Simulation summary

DFT-r2SCAN run on palladium, -2% (110) biaxial strain finished: average volume per atom = 15 Å3/atom [measured: unstrained Pd (Fm-3m): volume = 14.75 Å³/atom (diffraction)]
DFT-PBEsol run on PdCoGe2 in Pmm2 finished: net spin moment = 0.1 Bohr magnetons per atom
PBE+D3(BJ) run on Al2BiPO8 in P222 finished: electron band mass = 0.92 m_0
PET-OMat-S (machine-learned potential) run on CdNiO2 in R-3m finished: K_0 = 157 GPa
DFT-PBEsol run on ordered Ge1.5Si1.5N4 in P-6 finished: average volume per atom = 12 Å3/atom
PET-OMAD-S (machine-learned potential) run on Ba2InVO6 in P4/mmm finished: average volume per atom = 14 Å3/atom
PET-OMAD-S (machine-learned potential) run on GeSi2O6 in C2, +1% uniaxial strain along [001] finished: lowest zone-center optical phonon frequency (negative if imaginary) = 119.7 cm^-1
PBE+D3(BJ) run on AgGaSeTe in P-6m2 finished: DOS within ~0.2 eV of E_F = 0.487 states/eV per atom
DFT-PBE run on GeBi2Te4, sheet, uniaxial strain ε_yy = +1.6%, y in-plane and ⊥ shortest lattice vector finished: theoretical direct gap E_g,dir = 1.082 eV
MACE-MPA-0 (machine-learned potential) run on Ti3NbC4 in R-3m finished: lowest zone-center optical phonon frequency (negative if imaginary) = 146.6 cm^-1
DFT (LDA) run on GeSi5C6 in P3m1, under uniaxial strain of +3% in the [11-20] direction finished: electron band mass = 0.40 m_0
DFT-HSE06 run on CaBr2 in P-3m1 finished: theoretical energy gap = 5.7 eV
PET-OMat-S (machine-learned potential) run on NiGa4 in I4/mmm (remark: without LO-TO splitting) finished: highest optical phonon frequency at Γ = 228 cm^-1
DFT-PBEsol run on In3GaP3Sb in Pm, -0.5% uniaxial strain along [010] finished: average volume per atom = 26 Å3/atom
r2SCAN+SOC run on PtSi in P213 finished: DOS within ~0.2 eV of E_F = 0.221 states/eV per atom
DFT-PBE run on AgPd6AuSn4 in P-3m1 finished: lowest zone-center optical phonon frequency (negative if imaginary) = 28.22 cm^-1
DFT-PBEsol run on GeSiO4 in Cmmm, +2.4% uniaxial strain along [001], other dimensions held finished: low-frequency dielectric constant = 13
MACE-MPA-0 (machine-learned potential) run on CsKMnF6 in F-43m finished: lowest zone-center optical phonon frequency (negative if imaginary) = 61.03 cm^-1
DFT-PBEsol run on niobium(IV) selenide, sheet, uniaxial strain ε_yy = -2.4%, y in-plane and ⊥ shortest lattice vector finished: DOS within ~0.2 eV of E_F = 0.860 states/eV per atom, total energy per atom referenced to zero strain = 5.126 meV atom⁻¹, uniaxial stress as force per unit width (positive for tension) = -1.935 N/m
PET-OMat-S (machine-learned potential) run on Ni4AuCuSn2 in R-3m finished: average volume per atom = 14 Å3/atom
GFN1-xTB (tight binding) run on LiAg7 in Fm-3m, under uniaxial strain of -0.8% in the [110] direction finished: average volume per atom = 18 Å3/atom
HSE06@PBE run on GeSi3O8 in P-4 finished: theoretical direct gap E_g,dir = 7.108 eV
DFT-r2SCAN run on Hf2ZrTiO8 in C222, +1% (001) biaxial strain (remark: without LO-TO splitting) finished: highest optical phonon frequency at Γ = 830 cm^-1
PET-OMAD-S (machine-learned potential) run on ZrTi2NbSi8 in Pm, under uniaxial strain of -1% in the [100] direction finished: average volume per atom = 15 Å3/atom